When RbFeO3 (P63/mmc) is calculated with r2SCAN+U, the largest atom-resolved magnetic moment is 2.65 μ_B, the magnetic polarization J is 0.00 T and the energy of the lowest non-ferromagnetic order relative to the ferromagnetic state is -153.3 meV per magnetic atom.

When GdRh4B4 (P42/nmc) is calculated with r2SCAN, the largest atom-resolved magnetic moment is 7.03 μ_B, the magnetic polarization J is 0.80 T, the abs(P(E_F)) is 1 % and the energy of the lowest non-ferromagnetic order relative to the ferromagnetic state is 1 meV per magnetic atom.

We ran r2SCAN+U on MnVF4 (P21/c) and found that its largest atom-resolved magnetic moment is 4.25 μ_B, its magnetic polarization J is 0.00 T and its energy of the lowest non-ferromagnetic order relative to the ferromagnetic state is -9 meV per magnetic atom.

When Rb2OsO3 (P63/m) is calculated with r2SCAN, the largest atom-resolved magnetic moment is 0.70 μ_B, the magnetic polarization J is 0.00 T and the energy of the lowest non-ferromagnetic order relative to the ferromagnetic state is -1 meV per magnetic atom.

When GdBO3 (P-1) is calculated with r2SCAN, the largest atom-resolved magnetic moment is 6.86 μ_B, the magnetic polarization J is 0.00 T and the energy of the lowest non-ferromagnetic order relative to the ferromagnetic state is -1 meV per magnetic atom. In experiments on GdBO3 (C2/c), the saturation moment per atom is 1.32 μB (powder, 2 K, magnetisation saturated in 9 T).

We ran r2SCAN+U+rVV10 on MnThI6 (C2) and found that its largest atom-resolved magnetic moment is 4.63 μ_B, its magnetic polarization J is 0.00 T and its energy of the lowest non-ferromagnetic order relative to the ferromagnetic state is -1 meV per magnetic atom.

When Li4V5O8(AsO4)3 (Pm) is calculated with HSE06, the largest atom-resolved magnetic moment is 0.69 μ_B, the magnetic polarization J is 0.12 T and the energy of the lowest non-ferromagnetic order relative to the ferromagnetic state is 0.0 meV per magnetic atom.

When Ca2CoFeO6 (P21/c) is calculated with r2SCAN+U, the largest atom-resolved magnetic moment is 3.31 μ_B.

When CrV3O6 (Ia-3) is calculated with r2SCAN, the largest atom-resolved magnetic moment is 2.42 μ_B, the magnetic polarization J is 0.00 T and the energy of the lowest non-ferromagnetic order relative to the ferromagnetic state is -8 meV per magnetic atom.

When NaAlVO4 (Cmc21) is calculated with PBEsol, the largest atom-resolved magnetic moment is 0.50 μ_B, the magnetic polarization J is 0.00 T and the energy of the lowest non-ferromagnetic order relative to the ferromagnetic state is -85 meV per magnetic atom.

When PrFeRu3Si4 (I4/mmm) is calculated with r2SCAN (remark: 4f moments left out; the magnetic order is undecided), the largest atom-resolved magnetic moment is 0.61 μ_B, the magnetic polarization J is 0.00 T, the abs(P(E_F)) is 0.0 % and the energy of the lowest non-ferromagnetic order relative to the ferromagnetic state is -2.6 meV per magnetic atom.

When ScCoSn (Cm) is calculated with r2SCAN, the largest atom-resolved magnetic moment is 1.34 μ_B, the magnetic polarization J is 0.00 T, the abs(P(E_F)) is 0.0 % and the energy of the lowest non-ferromagnetic order relative to the ferromagnetic state is -26 meV per magnetic atom.

We ran r2SCAN on Li2MnF5 (C2/c) and found that its largest atom-resolved magnetic moment is 3.24 μ_B, its magnetic polarization J is 0.00 T and its energy of the lowest non-ferromagnetic order relative to the ferromagnetic state is -12 meV per magnetic atom.

We ran r2SCAN+U on Fe3CrO6 (R32) and found that its largest atom-resolved magnetic moment is 3.93 μ_B, its magnetic polarization J is 0.00 T and its energy of the lowest non-ferromagnetic order relative to the ferromagnetic state is -197 meV per magnetic atom.

When MnTiN2 (P2/c) is calculated with r2SCAN, the largest atom-resolved magnetic moment is 3.91 μ_B, the magnetic polarization J is 0.00 T, the abs(P(E_F)) is 0.0 % and the energy of the lowest non-ferromagnetic order relative to the ferromagnetic state is -69 meV per magnetic atom.

When LuFeCo5P4 (Amm2) is calculated with r2SCAN, the largest atom-resolved magnetic moment is 0.90 μ_B, the magnetic polarization J is 0.27 T, the abs(P(E_F)) is 7 % and the energy of the lowest non-ferromagnetic order relative to the ferromagnetic state is 44 meV per magnetic atom.